Calculated properties

Y₃CoPd (space group C2/m) / r2SCAN / volume: 23.6 Å³/atom
Gd₂SiBr₂ (space group P3̄m1) / r²SCAN+rVV10 / volume: 29.3 Å³/atom
BaAg(SO₄)₂ (space group P1̄) / r2SCAN / volume: 13.6 Å³/atom
RaGdAgTe₃ (space group Cmcm) / r²SCAN+rVV10 / volume: 33.4 Å³/atom
Hf2ZrGe (space group Cmcm) / r2SCAN / volume: 20.7 Å³/atom
Ca₂Eu₂Bi₂O (space group I4/mmm) / r²SCAN+rVV10 / volume: 28.0 Å³/atom
RbPuRuO6 (space group Imma) / r²SCAN+U / volume: 16.1 Å³/atom
Ca₄AuGa (space group C2/c) / r2SCAN / volume: 30.9 Å³/atom
YScCuIn (space group F4̄3m) / r2SCAN / volume: 22.0 Å³/atom
Li₂Ta₃N₅ (space group C2/m) / r2SCAN / volume: 9.9 Å³/atom
MgHf₂Ti₂ (space group Cmmm) / r2SCAN / volume: 20.1 Å³/atom
Y₅As₄Te (space group C2/m) / r²SCAN+rVV10 / volume: 25.3 Å³/atom
YCo4Si6 (space group I-42m) / r2SCAN / volume: 13.6 Å³/atom
NbVMn₂ (space group Fm3̄m) / r2SCAN / volume: 14.3 Å³/atom
Na₂Ag₂PaTe₄ (space group C2/m) / r²SCAN+rVV10 / volume: 28.9 Å³/atom
BaMgCuSn₂ (space group I4̄m2) / r2SCAN / volume: 26.5 Å³/atom
Sc2SbSe (space group P-6m2) / r2SCAN / volume: 23.4 Å³/atom
Pd₅PtGa₂ (space group Pbam) / r2SCAN / volume: 14.7 Å³/atom
Ba₂Cu(BO₃)₂ (space group C2/m) / r²SCAN+U / volume: 13.6 Å³/atom [expt.: Ba2Cu(BO3)2 (Pnma): volume 14.30 Å³/atom (diffraction)]
Rb₂CaTa₂O₇ (space group I4/mmm) / r2SCAN / volume: 14.8 Å³/atom
Ag2CuPt2O6 (space group C2/m) / r2SCAN / volume: 14.0 Å³/atom
ScPd14Cu (space group P4/mmm) / r2SCAN / volume: 14.9 Å³/atom
La₂PtZn₃ (space group Pmm2) / r2SCAN / volume: 22.7 Å³/atom
Cs₂SbHCl₆ (space group Cm) / r²SCAN+rVV10 / volume: 29.3 Å³/atom
Tl₃Sc(BO₃)₂ (space group P3̄m1) / r2SCAN / volume: 14.9 Å³/atom
MnSnGeCl₆ (space group P3̄1c) / r²SCAN+U+rVV10 / volume: 25.8 Å³/atom
CdInCrS₄ (space group Imma) / r2SCAN / volume: 21.3 Å³/atom
PrNiP (space group P6₃/mmc) / r2SCAN / volume: 18.6 Å³/atom
Ta₃Ru₅ (space group Cmmm) / r2SCAN / volume: 15.2 Å³/atom
Ca₃PtAg₂ (space group Cmmm) / r2SCAN / volume: 23.5 Å³/atom
C₂H₁₆B₉N (space group P2₁) / r²SCAN+rVV10 / volume: 8.5 Å³/atom [expt.: volume 8.97 Å³/atom (293 K, diffraction)]
ordered AuIn₀.₅Ga₀.₅Te₂ (space group I4̄) / r²SCAN+rVV10 / volume: 31.1 Å³/atom